DFT (r2SCAN) predicts that FeSe2 in P1 has a largest local moment of 3.44 μB, a net magnetization of 0.15 T and a Fermi-level spin polarization magnitude of 15 %.
r2SCAN+rVV10 gives TiHSe in P-6m2 a largest local moment of 0.63 μB, a net magnetization of 0.28 T, a Fermi-level spin polarization magnitude of 55 % and an energy gain of the FM state over the most stable alternative spin configuration of 14.6 meV per magnetic atom.
DFT (r2SCAN) gives τ-AlMn in P4/mmm a largest local moment of 3.17 μB, a net magnetization of 0.00 T, a Fermi-level spin polarization magnitude of 0.00 % and an energy gain of the FM state over the most stable alternative spin configuration of -47 meV per magnetic atom. As measured, AlMn (phase not stated) has a saturation magnetisation of 0.704 T. As measured, AlMn (τ, P4/mmm) has an ordered moment of 1.94 μB (for Mn).
DFT (r2SCAN) predicts that Pt₂NiNaO₆ in C2/m (remark: the magnetic order is undecided) has a largest local moment of 0.90 μB, a net magnetization of 0.00 T and an energy gain of the FM state over the most stable alternative spin configuration of 0.0 meV per magnetic atom.
DFT (r2SCAN) predicts that Ni₄GdB in P6/mmm has a largest local moment of 7.05 μB, a net magnetization of 1.11 T, a Fermi-level spin polarization magnitude of 8 % and an energy gain of the FM state over the most stable alternative spin configuration of 7 meV per magnetic atom. Experimentally, it has a saturation moment per atom of 1.17 μB.
r2SCAN+rVV10 predicts that mullite-type Fe₄Bi₂O₉ has a largest local moment of 3.81 μB, a net magnetization of 0.00 T and an energy gain of the FM state over the most stable alternative spin configuration of -289 meV per magnetic atom. Experiment gives Fe4Bi2O9 (Pbam) an ordered moment of 3.73 μB (single crystal, for Fe, 15 K, single-crystal neutron diffraction).
hybrid DFT (HSE06) predicts that pyrochlore Zr₂Gd₂O₇ has a largest local moment of 6.87 μB, a net magnetization of 0.00 T and an energy gain of the FM state over the most stable alternative spin configuration of -1 meV per magnetic atom.
DFT (r2SCAN) gives Ga₂NiCo in P4/mmm a largest local moment of 0.90 μB, a net magnetization of 0.21 T, a Fermi-level spin polarization magnitude of 7 % and an energy gain of the FM state over the most stable alternative spin configuration of 23 meV per magnetic atom.
DFT (r2SCAN) gives Ni₄MnLa in P-6m2 a largest local moment of 3.57 μB, a net magnetization of 0.66 T, a Fermi-level spin polarization magnitude of 56 % and an energy gain of the FM state over the most stable alternative spin configuration of 81 meV per magnetic atom. As measured, Ni4MnLa (alloy, P6/mmm) has an ordered moment of 3.25 μB (for Mn, 30 K, neutron powder diffraction).
DFT (r2SCAN) predicts that Al₃Mn₂Pa₃ in C2/m (remark: the magnetic order is undecided) has a largest local moment of 0.06 μB, a net magnetization of 0.02 T, a Fermi-level spin polarization magnitude of 1 % and an energy gain of the FM state over the most stable alternative spin configuration of 0.0 meV per magnetic atom.
DFT (r2SCAN) predicts that MnY₆Te₂ in P-62m has a largest local moment of 3.65 μB, a net magnetization of 0.03 T, a Fermi-level spin polarization magnitude of 19 % and an energy gain of the FM state over the most stable alternative spin configuration of 39 meV per magnetic atom.
DFT (r2SCAN) gives Ba4Sn11IrO16 in P1 (remark: the magnetic order is undecided) a largest local moment of 0.47 μB, a net magnetization of 0.02 T and an energy gain of the FM state over the most stable alternative spin configuration of 0.0 meV per magnetic atom.
DFT (r2SCAN) predicts that V₂TiLi₃O₆ in C2/m has a largest local moment of 1.60 μB, a net magnetization of 0.00 T, a Fermi-level spin polarization magnitude of 0.00 % and an energy gain of the FM state over the most stable alternative spin configuration of -90 meV per magnetic atom.
DFT (r2SCAN) gives SrGd2O4 in Pnma a largest local moment of 6.85 μB, a net magnetization of 0.00 T and an energy gain of the FM state over the most stable alternative spin configuration of -3 meV per magnetic atom. As measured, it has an ordered moment of 6.8 μB (for Gd, 1.6 K, powder neutron diffraction).
DFT (r2SCAN) predicts that FeCuLiO₄ in Imma has a largest local moment of 2.97 μB, a net magnetization of 0.00 T and an energy gain of the FM state over the most stable alternative spin configuration of -202 meV per magnetic atom.
DFT (r2SCAN) predicts that Sc₇AgB₂₄O₄₈ in P1 (remark: the magnetic order is undecided) has a largest local moment of 0.74 μB, a net magnetization of 0.03 T and an energy gain of the FM state over the most stable alternative spin configuration of 0.0 meV per magnetic atom.
r2SCAN+U predicts that Mn₃Sr₈N₈ in C2/m (remark: the magnetic order is undecided) has a largest local moment of 3.34 μB, a net magnetization of 0.03 T, a Fermi-level spin polarization magnitude of 87 % and an energy gain of the FM state over the most stable alternative spin configuration of -13 meV per magnetic atom.
hybrid DFT (HSE06) predicts that Mg7ZnV8O16 in P-1 has a largest local moment of 2.18 μB, a net magnetization of 0.00 T and an energy gain of the FM state over the most stable alternative spin configuration of -263.4 meV per magnetic atom.
r2SCAN+D4 predicts that Ta₇S₁₂ in C2/m (remark: the magnetic order is undecided) has a largest local moment of 0.45 μB, a net magnetization of 0.02 T, a Fermi-level spin polarization magnitude of 36 % and an energy gain of the FM state over the most stable alternative spin configuration of 0.0 meV per magnetic atom.
DFT (r2SCAN) predicts that Ga₃Ni₁₂Nb in P4/mmm (remark: the magnetic order is undecided) has a largest local moment of 0.43 μB, a net magnetization of 0.12 T, a Fermi-level spin polarization magnitude of 66 % and an energy gain of the FM state over the most stable alternative spin configuration of 0.0 meV per magnetic atom.
DFT (r2SCAN) gives BiPuLi in P6₃/mmc a largest local moment of 5.53 μB, a net magnetization of 0.92 T, a Fermi-level spin polarization magnitude of 100 % and an energy gain of the FM state over the most stable alternative spin configuration of 22 meV per magnetic atom.
DFT (r2SCAN) gives Gd₂TeO₆ in P2₁2₁2₁ (remark: the magnetic order is undecided) a largest local moment of 6.87 μB, a net magnetization of 0.00 T and an energy gain of the FM state over the most stable alternative spin configuration of -1 meV per magnetic atom.
r2SCAN+U predicts that MoFeLaCaO₆ in P2₁ has a largest local moment of 3.92 μB, a net magnetization of 0.29 T and an energy gain of the FM state over the most stable alternative spin configuration of -105 meV per magnetic atom.
DFT (r2SCAN) predicts that Sn₄Ti₆Hf in P6₃/mmc (remark: the magnetic order is undecided) has a largest local moment of 0.80 μB, a net magnetization of 0.03 T, a Fermi-level spin polarization magnitude of 2 % and an energy gain of the FM state over the most stable alternative spin configuration of -4 meV per magnetic atom.